Computed values

Compound & Space group & Case & experimental value & Theory & Result \\
\hline
Na₂PoI₆ & #87 & - & - & PBEsol0 & theoretical minimum vertical band gap 3.372 eV \\
KSrCO₃F & #187 & -3% (0001) biaxial strain, out-of-plane dimension fixed & unstrained KSrCO3F (P-6m2): optical gap = 6.36 eV (single crystal, UV transmission cut-off wavelength) & HSE06@PBE & theoretical minimum vertical band gap 6.100 eV \\
Sr₂OIBr & #46 & - & - & r²SCANh & theoretical minimum vertical band gap 4.770 eV \\
Cs₂AgGaCl₆ & #225 & - & - & GW (G₀W₀@r²SCAN) & theoretical minimum vertical band gap 2.995 eV \\
InAl₃P₂Sb₂ & #8 & same cell size and shape as GaAl₃P₂Sb₂ & - & HSE06 & theoretical minimum vertical band gap 1.709 eV \\
InGa₅Se₅S & #8 & pressure: 3 GPa & - & HSE06+D3(BJ) & theoretical minimum vertical band gap 1.837 eV \\
PbZnSe₂ & #186 & - & - & OFR2 & theoretical minimum vertical band gap 1.414 eV \\
GaGe₃C₃N & #6 & - & - & GLLB-SC & theoretical minimum vertical band gap 3.498 eV \\
LaFClI & #160 & - & - & PBEsol & theoretical minimum vertical band gap 2.872 eV \\
rhombohedral Sb2Te3 & R-3m & +1.2% shear strain between [11-20] and [0001] & - & HSE06+D3(BJ) & theoretical minimum vertical band gap 0.174 eV; energy difference ΔE with respect to the unstrained lattice 0.606 meV/atom; stress in shear 0.562 GPa \\
TeAsBr & #156 & - & - & HSE06+D3(BJ) & theoretical minimum vertical band gap 1.375 eV; mh* (harmonic average over directions) 0.609 m_e; modulus of rigidity (Hill average) 22.95 GPa; modulus of elasticity (Hill average) 56.59 GPa; elastic tensor component C11 88.24 GPa; elastic tensor component C12 20.05 GPa \\
ordered ZnSe₀.₅Te₀.₅ & #115 & - & ZnSe0.5Te0.5 (alloy, F-43m): band gap = 2.3 eV & HSE03 & theoretical minimum vertical band gap 1.765 eV \\
ScAlCl₆ & #5 & - & - & r²SCAN+D3(BJ)-ATM+SOC & theoretical minimum vertical band gap 4.254 eV \\
Cd₃ZnS₃Te & #160 & - & - & HSE06 & theoretical minimum vertical band gap 1.722 eV \\
Cd₄SSeTe₂ & #111 & - & - & GLLB-SC & theoretical minimum vertical band gap 1.192 eV \\
2H-zinc sulphide & - & +2.25% uniaxial strain parallel to [1-100] & unstrained ZnS (2H, P63mc): band gap = 3.91 eV (2 K, gap at Gamma) & PBEsol & theoretical minimum vertical band gap 2.068 eV \\